Experimentally, MgGeO3 (C2/c) has a volume of 10.88 Å³/atom (293 K, diffraction). With rigid-ion Morse (force field), we obtain for clinopyroxene MgGeO3 (#15) a volume per atom of 11.6 Å³/atom.
Experiment gives ZrSi2 (Cmcm) a volume of 16.71 Å³/atom (diffraction). Calculations on ZrSi2 (#63) with PBE yield a volume per atom of 16.8 Å³/atom.
Calculations on AlBSb2 (P-4m2) with PBE yield a volume per atom of 24.0 Å³/atom.
With PET-MAD-S 1.6+D3(BJ) (machine-learned potential), we obtain for Mo4S5Se3 (Pm) a volume per atom of 18.9 Å³/atom.
Calculations on AuAg2Pt3 (#123) with EAM (force field) yield a volume per atom of 15.8 Å³/atom.
Calculations on Ni2Co3Si10 (#12) with LDA yield a volume per atom of 12.3 Å³/atom.
Calculations on TaMoAs4 (P1) with PET-OMAD-S (machine-learned potential) yield a volume per atom of 17.1 Å³/atom.
With PBEsol, we obtain for ScLiSe2 (#160) a volume per atom of 25.8 Å³/atom.
Calculations on PbCsBrCl2 perovskite (#123) with PBEsol yield a volume per atom of 37.1 Å³/atom.
With r²SCAN+D3(BJ), we obtain for WMoSe4 (C2/m) a volume per atom of 20.5 Å³/atom.
Calculations on MoWNb2S8 (#8) with PBE+D3(BJ) yield a volume per atom of 17.7 Å³/atom.
With MACE-MPA-0 (machine-learned potential), we obtain for Bi2NiPd (#164) a volume per atom of 21.4 Å³/atom.